Simulation summary

| formula | space group | system | functional | remark | result | experiment |
|---|---|---|---|---|---|---|
| BiCl16Nb2Sb | C2, no. 5 | +3% uniaxial strain along [010], other dimensions held | PBE+D3(BJ) | - | average nearest-neighbour interatomic distance 2.386 Å; min. Sb–1NN distance 2.377 Å; maximum first-shell bond length around antimony 2.377 Å | - |
| CIn2Pt10S | Pmmm, no. 47 | at 3 GPa | DFT-PBE | - | a-axis lattice constant 4.107 Å; unit cell dimension b 7.019 Å; c-axis lattice parameter 7.542 Å; density 16.99 g/cc; average nearest-neighbour interatomic distance 2.487 Å; min. In–1NN distance 2.770 Å | - |
| C2Hf2N3Nb3 | R3m, no. 160 | at 6 GPa | DFT (r2SCAN) | - | density of states within about 0.2 eV of the Fermi energy 0.292 states/eV per atom | - |
| N2NbTa | P-3m1, no. 164 | - | DFT (r2SCAN) | - | lowest zone-centre optic mode frequency (negative when imaginary) 174.3 cm-1 | - |
| AsIn3PSb | P3m1, no. 156 | - | PET-OMat-S (machine-learned potential) | - | elastic stiffness c44 18.45 GPa; ν (Hill average) 0.295; Vickers hardness HV from an empirical formula 3.182 GPa; polycrystalline longitudinal elastic wave velocity vl 3.756 km/s; transverse sound velocity vt of the polycrystalline aggregate 2.024 km/s; θD^el 214.7 K | - |
| Sr2ZnH6 | I4/mmm | - | PET-MAD-S 1.6 (machine-learned potential) | - | G_Hill 26.67 GPa; VRH-averaged elastic modulus E 65.64 GPa; elastic stiffness c11 85.41 GPa; elastic stiffness c12 5.85 GPa; elastic stiffness c13 31.86 GPa; elastic stiffness c33 55.69 GPa | - |
| HfO6Pb2Zr | I4mm, no. 107 | at 5 GPa | DFT-PBEsol | - | harmonic mean of the directional hole effective masses 0.528 m_e | - |
| S2SnTe2Zr | - | ultrathin sheet, -0.75% biaxial strain in its plane | WC | - | computed band gap 0.00 eV | - |
| Ge3Se4Sn | Cm, no. 8 | +2.25% shear strain between [001] and [010] | DFT-PBEsol | - | E(ε) − E(0) 1.861 meV atom⁻¹; shear stress 1.266 GPa | - |
| GeO6Si2 | C2, no. 5 | +1.6% biaxial strain in the (100) plane, other dimensions held | DFT-PBEsol | - | E(ε) − E(0) 1.322 meV atom⁻¹; mean biaxial stress (tension positive) 1.435 GPa | - |
| cesium lead trichloride | Pm-3m, no. 221 | on the lattice of CsPbBr3 | DFT-PBEsol | - | computed band gap 2.47 eV | - |
| Fe2Ni2Ru | R-3m, no. 166 | - | MACE-MPA-0 (machine-learned potential) | - | compression modulus 170 GPa | - |
| C2N2NbW3 | Pmm2, no. 25 | - | DFT (r2SCAN) | - | density of states within about 0.2 eV of the Fermi energy 0.218 states/eV per atom | - |
| calcite lutetium borate | - | +2% biaxial strain in the (0001) plane, other dimensions held | PBE+D3(BJ) | - | me* 0.45 m_e | - |
| O9Sn3TiZr2 | Amm2, no. 38 | - | DFT-PBE | doubtful | me* 2.31 m_e | - |
| gallium tantalate | P3_121, no. 152 | - | HSE06@PBE | - | computed band gap 6.43 eV | GaTaO4 (P2/c): band gap = 4.61 eV (powder, diffuse reflectance) |
| Ca2Se2Te3Zn3 | R3m, no. 160 | - | DFT (r2SCAN) | - | computed Eg^dir 0.994 eV | - |
| BNi3Zn | Pm-3m, no. 221 | - | rSCAN | - | density of states within about 0.2 eV of the Fermi energy 0.695 states/eV per atom | - |
| indium(I) sulfide | Pn-3m, no. 224 | - | DFT-PBE | doubtful: it includes the strain energy of another functional's geometry | formation energy per atom 0.35 eV per atom | - |
| C2SiZr | R3m, no. 160 | +1.2% biaxial strain in the (0001) plane | DFT-PBEsol | doubtful | mean high-frequency relative permittivity 14.34; directionally averaged long-wavelength refractive index 3.787 | - |
| MoNbO4 | Cmmm, no. 65 | - | DFT-PBEsol | - | volume 11.2 Å³ per atom | - |
| Ge4SSe3 | Cmc2_1, no. 36 | - | DFT (LDA) | - | formation energy per atom -0.26 eV per atom | - |
| HfSSe | - | sheet | LDA+SOC | - | ionization energy 5.70 eV | - |
| Co3NiSi8 | R-3m, no. 166 | -0.5% uniaxial strain along [11-20] | DFT-PBE | - | volume 12.9 Å³ per atom | - |